We ran HSE06@PBE on ilmenite-type ZnGeO3 (1.5 GPa) and found that its calculated smallest valence-to-conduction band gap at the same k-point is 4.550 eV. We ran DFT-PBE on a two-dimensional structure of molybdenum rhenium selenide (MoReSe4) and found that its electronic DOS in a window of about ±0.2 eV centered on the Fermi energy is 0.421 states/eV per atom. When ordered Al0.75In0.25N (P6_3mc, No. 186) ((0001) plane strained biaxially by +3%) is calculated with PET-OMat-S (machine-learned potential), the strain-induced change in total energy is 22.80 meV atom⁻¹ and the average in-plane stress (σxx + σyy)/2 (tensile > 0) is 9.807 GPa. When BaTiO3 (Amm2) (-1.5% uniaxial strain along [010]) is calculated with PET-OMat-S (machine-learned potential), the lowest zone-center optical phonon frequency (negative if imaginary) is -117.2 cm^-1. We ran DFT-PBEsol on Fe2CoPtB4 (Pm) and found that its enthalpy of formation is -0.31 eV atom⁻¹. When ordered In0.5Al0.5P0.5As0.5 (R3m, No. 160) (lattice fixed to that of InGaPAs) is calculated with DFT-PBEsol, the lowest zone-center optical phonon frequency (negative if imaginary) is 65.85 cm^-1. When NbMoSe2S2 (P3m1) (P3m1 order with 40% unlike pairs) is calculated with GFN1-xTB (tight binding), the volume is 17.6 Å^3/atom. We ran DFT-PBE on terbium manganese boride (Tb3MnB7) (Cmcm, No. 63) and found that its enthalpy of formation is -0.58 eV atom⁻¹. We ran DFT-PBEsol on barium silver oxide (BaAg2O2) (I4_1/amd, No. 141) ((110) plane strained biaxially by -0.5%) and found that its lattice constant a is 5.825 Å, its unit-cell parameter c is 10.71 Å, its ρ is 7.035 g/cm^3, its mean nearest-neighbour (NN) spacing is 2.156 Å, its shortest Ag–neighbor distance in the first coordination shell is 2.051 Å and its longest Ag–neighbour distance in the first coordination sphere is 2.051 Å. When ordered Ca3AsCl1.5Br1.5 (Pmmm, No. 47) is calculated with PET-OMAD-S (machine-learned potential), the bulk modulus K is 39 GPa. We ran PET-OMAD-S (machine-learned potential) on the Ru-Pt compound Ru3Pt (Imm2, No. 44) ((001) plane strained biaxially by +0.75%) and found that its volume is 13.8 Å^3/atom. We ran RPBE on zirconium phosphide (ZrP2) (Pnma, No. 62) and found that its electronic DOS in a window of about ±0.4 eV centered on the Fermi energy is 0.172 states/eV per atom. We ran rev-vdW-DF2 on α-GeS ((100) plane strained biaxially by +1.2%) (remark: doubtful) and found that its average electron effective mass is 0.28 m0. When FeP (Pnma) is measured, the ordered moment is 0.4 μB (orthorhombic MnP-type, for Fe, neutron powder diffraction). When MnP-type FeP is calculated with DFT-PBEsol (remark: not the ground state), the electronic DOS in a window of about ±0.2 eV centered on the Fermi energy is 0.454 states/eV per atom, the spin polarisation near the Fermi level is -41.10 % and the highest spin magnetic moment among all atomic sites is 0.376 μ_B. When CoGa3 (P42/mnm) is measured, the formation enthalpy is -117.6 kJ/mol (powder, 298 K, direct synthesis calorimetry). We ran DFT-PBE on the Co-Ga compound CoGa3 (P4_2/mnm, No. 136) and found that its enthalpy of formation is -0.27 eV atom⁻¹. We ran SevenNet-l3i5+D3(BJ) (machine-learned potential) on ordered Sn0.25Ge0.25Si0.5O2 (Pm, No. 6) (remark: without LO-TO splitting) and found that its highest Γ-point phonon frequency is 895 cm^-1. When ordered Cs0.5Rb0.5Cl (P-3m1, No. 164) ((0001) plane strained biaxially by +3%) is calculated with DFT-PBEsol, the total (electronic + ionic) dielectric constant is 6.3. Measurements on NiAl (Pm-3m) find a volume of 11.96 Å³/atom (diffraction). We ran MACE-MPA-0 (machine-learned potential) on the Ni-Al compound NiAl (R-3m, No. 166) and found that its volume is 12.5 Å^3/atom. When Sc4PO4Cl (C2/m, No. 12) is calculated with DFT-PBE, the ρ is 3.113 g/cm^3, the mean nearest-neighbour (NN) spacing is 2.147 Å, the lattice constant a is 12.38 Å, the length of lattice vector b is 3.542 Å, the unit-cell parameter c is 8.045 Å and the lattice parameter β (conventional cell) is 110.2 °. Experiment gives unstrained Se (P3121) a volume of 26.10 Å³/atom (diffraction). We ran PET-OMat-S+D3(BJ) (machine-learned potential) on Se (P3_121, No. 152) ((0001) plane strained biaxially by -1.5%) and found that its volume is 24.8 Å^3/atom. We ran DFT-PBEsol on WHfSi2O8 (Imm2) (+1% biaxial strain in the (001) plane) and found that its volume is 9.9 Å^3/atom. When barium lead tin oxide (Ba2PbSn3O9) (P4/mmm, No. 123) is calculated with revPBE, the calculated bandgap is 0.47 eV. When calcium tin zirconium oxide (CaSnZr2O6) (P4/mmm, No. 123) is calculated with DFT-PBE, the enthalpy of formation is -2.75 eV atom⁻¹. Experimentally, KCu2VSe4 (Ama2) has a volume of 24.37 Å³/atom (293 K, diffraction). When potassium copper vanadium selenide (KCu2VSe4) (Ama2, No. 40) is calculated with MACE-MPA-0 (machine-learned potential), the volume is 26.0 Å^3/atom. In the lab, unstrained InP (zincblende, F-43m) shows a band gap of 1.42 eV (direct). We ran GW (G0W0 from PBE) on zinc-blende InP (applied [110]–[001] shear of +3.6%) and found that its calculated smallest valence-to-conduction band gap at the same k-point is 1.060 eV. We ran DFT-r2SCAN on the Nb-Bi compound Nb3Bi (Pm-3n, No. 223) and found that its volume is 19.2 Å^3/atom. We ran DFT-PBE on Pd2TeSe3 (P21) (-2.25% biaxial strain in the (010) plane) and found that its electronic DOS in a window of about ±0.4 eV centered on the Fermi energy is 0.548 states/eV per atom. We ran PET-OMAD-S+D3(BJ) (machine-learned potential) on ZnZrCSe (P3m1, No. 156) (remark: without LO-TO splitting) and found that its highest Γ-point phonon frequency is 618 cm^-1. Experiment gives CaTl (Pm-3m) a = 3.85 Å (CsCl type). When CsCl-type CaTl is calculated with DFT-PBE, the lattice constant a is 3.904 Å, the ρ is 6.820 g/cm^3, the mean nearest-neighbour (NN) spacing is 3.381 Å, the shortest Ca–neighbor distance in the first coordination shell is 3.381 Å and the longest Ca–neighbour distance in the first coordination sphere is 3.381 Å. When ruthenium cobalt silicide (RuCo3Si8) (Cmmm, No. 65) is calculated with MS2 (remark: doubtful: it includes the strain energy of another functional's geometry), the enthalpy of formation is -0.23 eV atom⁻¹. When CdIn2S4 (Fd-3m) is calculated with DFT (LDA), the enthalpy of formation is -0.73 eV atom⁻¹. We ran PET-OMat-S (machine-learned potential) on Rb4NCl (C2/m, No. 12) ((001) plane strained biaxially by -3.6%) (remark: doubtful: it relaxed to a cell whose proportions differ from the given one's by over 8%) and found that its volume is 49.9 Å^3/atom.